DFT results

1. RaSrCaFeS6 (space group F-43m), no spin: PBEsol average volume per atom 22 Å³/atom
2. tetragonal intermetallic Mg2ZnAl (space group P4mm, no. 99): LDA average volume per atom 18 Å³/atom
3. tetragonal Sn3Si (tin silicide) (space group I-42d, no. 122): AM05 average volume per atom 24 Å³/atom
4. monoclinic CsHTe (space group P21/m, no. 11): HSE06 average volume per atom 41 Å³/atom
5. cubic PtPdSi2 (platinum palladium silicide) (space group Fm-3m, no. 225): PBEsol average volume per atom 14 Å³/atom
6. trigonal MnAs2O6 (space group P-31m, no. 162), parallel magnetic moments: PBEsol average volume per atom 10 Å³/atom
7. hexagonal-diamond Ge: LDA average volume per atom 22 Å³/atom; vs experimental value: Ge (Fd-3m): volume = 22.64 Å³/atom (298 K, diffraction)
8. Ag5Al2 (space group I4/mmm), at 5 GPa: HSE03 average volume per atom 16 Å³/atom
9. trigonal HfZrSnSe6 (hafnium zirconium tin selenide) (space group P3m1, no. 156): r²SCAN average volume per atom 25 Å³/atom
10. TaS2 (space group R-3m): r2SCAN+D3(BJ) average volume per atom 20 Å³/atom; vs experimental value: TaS2 (Fmm2): volume = 35.06 Å³/atom (diffraction)
11. monoclinic Sr2CaMgCu4As4 (space group C2/m, no. 12): PET-OMat-S (machine-learned potential) average volume per atom 21 Å³/atom
12. rhombohedral intermetallic NbNi4 (space group R-3m, no. 166): PBEsol average volume per atom 12 Å³/atom
13. orthorhombic BaFeN3 (barium iron nitride) (space group Pmc21, no. 26): mBEEF average volume per atom 18 Å³/atom
14. Pb3Si3N8 (space group P-6): HSE06 average volume per atom 14 Å³/atom
15. Ti5WRu4 (space group P4/mmm), at 2 GPa: MACE-MPA-0 (machine-learned potential) average volume per atom 15 Å³/atom
16. Cd4S3Se (space group Pmn21): r²SCAN average volume per atom 26 Å³/atom